Formula & Space group & measured & Functional & Volume per atom [Å³/atom] \\
\hline
KCuScTe3 & Cmcm & - & DFT (r2SCAN) & 29.9 \\
AlB2-type manganese diboride & - & volume = 7.92 Å³/atom (diffraction) & DFT (r2SCAN) & 7.9 \\
Nd4Te3Zn & Cmmm, #65 & - & r²SCAN+rVV10 & 30.8 \\
HfS5 & Cmcm & - & vdW-DF3-opt2 & 21.7 \\
Hf2N3Y2 & C2/m, #12 & - & DFT (r2SCAN) & 15.1 \\
Hf3O8Sr2 & P-1, #2 & - & hybrid DFT (HSE06) & 13.7 \\
Ag2SSe2Sn & Cmc21, #36 & - & r²SCAN+rVV10 & 26.1 \\
TbCdSn & P63/mmc & - & DFT (r2SCAN) & 25.6 \\
LiSrB3S6 & Cc & volume = 20.75 Å³/atom (diffraction) & r²SCAN+rVV10 & 20.5 \\
CdHg2S3 & Cc, #9 & - & DFT (r2SCAN) & 25.8 \\
FeNi5P & P4/mmm, #123 & - & DFT (r2SCAN) & 11.2 \\
cesium silver indium chloride double perovskite & Fm-3m, #225 & volume = 28.68 Å³/atom (213 K, diffraction) & DFT (r2SCAN) & 29.1 \\
Sb2Se2Te & R-3m, #166 & Sb2Se2Te (R3m): volume = 28.79 Å³/atom (diffraction) & r²SCAN+D3 & 28.9 \\
zinc orthostannate & Pnma, #62 & - & hybrid DFT (HSE06) & 14.8 \\
Cd4TeS3 & Pmn21 & - & r²SCAN+rVV10 & 27.2 \\
Ag2AlInSe4 & I-4, #82 & - & hybrid DFT (HSE06) & 26.5 \\